DFT results

Zr3Co3Sb3H2 (P-62m)
functional: DFT-r2SCAN
maximum local moment m_max: 1.29 μ_B
saturation magnetization: 0.15 T
abs(P(EF)): 87 %
energy change from FM to the most stable non-FM ordering: 88 meV per magnetic atom

Y5Os2O12 (C2/m)
functional: DFT-r2SCAN
maximum local moment m_max: 0.70 μ_B
saturation magnetization: 0.00 T
energy change from FM to the most stable non-FM ordering: -27 meV per magnetic atom

alpha-NiMoO4
functional: r2SCAN+U
remark: the magnetic order is undecided
maximum local moment m_max: 1.69 μ_B
saturation magnetization: 0.32 T
energy change from FM to the most stable non-FM ordering: 0.0 meV per magnetic atom
measured: ordered moment 1.45 μB (for Ni, 1.5 K, neutron powder diffraction)

Zr5CrSb2 (I4/mcm)
functional: DFT-r2SCAN
maximum local moment m_max: 2.83 μ_B
saturation magnetization: 0.00 T
abs(P(EF)): 0.00 %
energy change from FM to the most stable non-FM ordering: -78 meV per magnetic atom

NaCrW2O8 (P2/c)
functional: r2SCAN+U
maximum local moment m_max: 2.41 μ_B
saturation magnetization: 0.00 T
energy change from FM to the most stable non-FM ordering: -5 meV per magnetic atom

sillenite Bi12ZnO20
functional: DFT-r2SCAN
remark: the magnetic order is undecided
maximum local moment m_max: 0.12 μ_B
saturation magnetization: 0.04 T
abs(P(EF)): 56 %
energy change from FM to the most stable non-FM ordering: 2 meV per magnetic atom

HoTi2Ga4 (I4/mmm)
functional: DFT-r2SCAN
remark: 4f moments left out
maximum local moment m_max: 0.75 μ_B
saturation magnetization: 0.00 T
abs(P(EF)): 0.00 %
energy change from FM to the most stable non-FM ordering: -13 meV per magnetic atom

Ta2V2AuC3 (P6_3/mmc)
functional: DFT-r2SCAN
remark: the magnetic order is undecided
maximum local moment m_max: 0.55 μ_B
saturation magnetization: 0.00 T
abs(P(EF)): 0.00 %
energy change from FM to the most stable non-FM ordering: -1 meV per magnetic atom